First-principles data

## Mn1 Pd4 Zn1(010) (P2$_1$/m), thickness t = 6.2 Å
r²SCAN results
remark: not the ground state
magnetic moment: 0.82 μB/atom

## Hf1 N3 Ti2(10$\bar{1}$0) (P$\bar{3}$m1), thickness t = 10.7 Å
GGA-PBEsol results
DOS within ~0.2 eV of E$_F$: 0.466 states/eV per atom

## vacancy-ordered double perovskite Cs$_2$TeCl$_6$ (Fm$\bar{3}$m)
HSE results
calculated E$_{gap}$: 3.58 eV
experiment: optical gap 2.51 eV (powder, optical absorption edge)

## Ge2 S5 Sc2 (P$\bar{3}$m1), 2D slab, 1-layer slab
GLLB-SC results
calculated E$_{gap}$: 1.60 eV

## antifluorite Mg2Ge (Fm-3m), (111) surface, 3.7 Å film
rSCAN results
remark: doubtful: it includes the strain energy of another functional's geometry
surface energy per unit area: 0.66 J m⁻²

## chalcopyrite AgInSe$_2$ (I$\bar{4}$2d)
GGA-PBE results
calculated E$_{gap}$ (HOMO-LUMO): 0.026 eV

## H3 Li1 Mg1(11$\bar{2}$0) (R3c), thickness t = 9.9 Å
r²SCAN results
E$_{vac}$ − E$_{VBM}$: 5.68 eV

## Al4 As1 Bi4 In4 P3 (Imm2)
GGA-PBE results
remark: doubtful: it includes the strain energy of another functional's geometry
InAlAsBi–InAlPBi mixing energy (Pmm2 endmembers as reference): 1.114 meV/atom

## Br1 N1 Zr1, point defect P$_\text{N}$ in a sheet, 1 of 8 replaced
r²SCAN results
calculated widest gap in the density of states around E$_F$: 1.616 eV
calculated E$_{gap}$ (HOMO-LUMO): 1.616 eV

## Bi1 Se1 Te1 Tl1(11$\bar{2}$0) (R3m), thickness t = 8.7 Å
optB88-vdW results
calculated E$_g$ (direct): 1.076 eV

## Pb1 Sb2 Te4 (R$\bar{3}$m), 2D slab, 1-layer slab
rev-vdW-DF2 results
E$_{vac}$ − E$_{VBM}$: 5.29 eV

## ordered Ge$_{0.7}$Si$_{0.3}$ (Cm), point defect As$_\text{Ge}$ (site 1 of 7), 1 of 21 replaced
GGA-PBEsol results
lattice parameter a: 6.883 angstrom
cell parameter along the b axis: 3.974 angstrom
c lattice constant: 16.32 angstrom
⟨d⟩ from the doped site to its 4 NNs: 2.491 angstrom
relative change in volume per atom: 0.402 %

## As1 Ga3 P1 Sb1(010) (Imm2), thickness t = 8.1 Å
GGA-PBEsol results
E$_{vac}$ − E$_{VBM}$: 4.66 eV

## Al2 Cu3 Ni3(11$\bar{2}$0) (R$\bar{3}$m), thickness t = 8.1 Å
r²SCAN+rVV10 results
remark: doubtful: it includes the strain energy of another functional's geometry
surface energy per unit area: 2.13 J m⁻²

## Bi1 S3 Sb3 Se2 Te1 (Cm)
PBE+D3(BJ) results
remark: doubtful: the gap is so narrow that the bands may be inverted
hole eff. mass (directional harmonic avg.): 0.501 mₑ

## La5 O9 Y1 (P3m1), point defect V$_\text{O}^{×}$ (site 2 of 9), relative to the pure elements, supercell of 45 atoms
GGA-PBE results
ΔE$_f$: 6.44 eV

## Nb2 W3 (I4/mmm), point defect V$_\text{W}^{×}$ (next to 4 Nb and 4 W), 25-atom supercell
r²SCAN results
mean outward displacement of first-shell atoms from the defect site: -0.052 angstrom
largest displacement of a host atom: 0.076 angstrom

## 2H-ZnSe(10$\bar{1}$0), thickness t = 10.3 Å
HSE06@PBE results
E$_{vac}$ − E$_{VBM}$: 6.31 eV
experiment: ZnSe (F-43m): ionisation energy 6.76 eV

## Cl1 Cr1 P1 (P3m1), 2D slab, 4 monolayers
rev-vdW-DF2 results
cleaving energy: 0.44 J m⁻²

## Ta2TiC3 (Immm), (001) surface, 9.4 Å film
GGA-PBE results
avg. NN distance r$_{NN}$: 2.164 angstrom
distance between the top and bottom atomic planes of the slab: 7.843 angstrom
minimum distance between any two atoms: 2.100 angstrom

## D019 WIr3 (P63/mmc), (0001) surface, 6.6 Å film
MACE-MPA-0 (machine-learned potential) results
surface energy per unit area: 2.59 J m⁻²

## Ag1 Cu3 I4 (P$\bar{4}$3m)
GGA-PBEsol results
volumetric mass density: 5.990 g/cm³
avg. NN distance r$_{NN}$: 2.609 angstrom
lattice parameter a: 6.068 angstrom
Cu–neighbour distance averaged over the 4 closest atoms: 2.588 angstrom
Ag–neighbour distance averaged over the 4 closest atoms: 2.756 angstrom

## Si3C2Ge (P3m1), (11-20) surface, 6.5 Å film
GGA-PBEsol results
avg. NN distance r$_{NN}$: 1.942 angstrom
distance between the top and bottom atomic planes of the slab: 6.078 angstrom
minimum distance between any two atoms: 1.356 angstrom

## L12 NbRu$_3$
GGA-PBE results
DOS within ~0.4 eV of E$_F$: 1.113 states/eV per atom

## Cd1 Mg1 S1 Se1(11$\bar{2}$0) (P3m1), thickness t = 4.2 Å
GGA-PBEsol results
E$_{vac}$ − E$_{VBM}$: 6.36 eV

## Al1 As1 In1 P1 (C2)
GGA-PBEsol results
calculated E$_{gap}$: 1.16 eV

## Pb5S3Se2 (C2/m), neutral S vacancy (site 1 of 2), 30-atom cell, from the pure elements
SevenNet-l3i5 (machine-learned potential) results
ΔE$_f$: 1.71 eV

## Cu1 La1 O1 S1(100) (P4/nmm), thickness t = 8.0 Å
GGA-PBE results
avg. NN distance r$_{NN}$: 2.276 angstrom
distance between the top and bottom atomic planes of the slab: 6.182 angstrom
minimum distance between any two atoms: 2.251 angstrom

## Co1 Cu1 Ni1(110) (I4mm), thickness t = 7.0 Å
EAM (force field) results
surface energy per unit area: 1.81 J m⁻²

## Cd1 Hg1 S4 Zn2 (P$\bar{4}$2m)
GGA-PBE results
remark: doubtful
average high-frequency dielectric constant: 7.238
orientationally averaged refractive index in the long-wavelength limit: 2.690

## Pb3 Se1 Te2(10$\bar{1}$0) (P$\bar{3}$m1), thickness t = 7.8 Å
GGA-PBEsol results
avg. NN distance r$_{NN}$: 2.960 angstrom
distance between the top and bottom atomic planes of the slab: 6.955 angstrom
minimum distance between any two atoms: 2.824 angstrom

## S2 Sc1 Tl1 (P6$_3$/mmc), point defect Cd$_\text{Sc}$, +1% biaxial strain in the (0001) plane, 1/8 doping
r²SCAN results
substitutional energy: 5.00 eV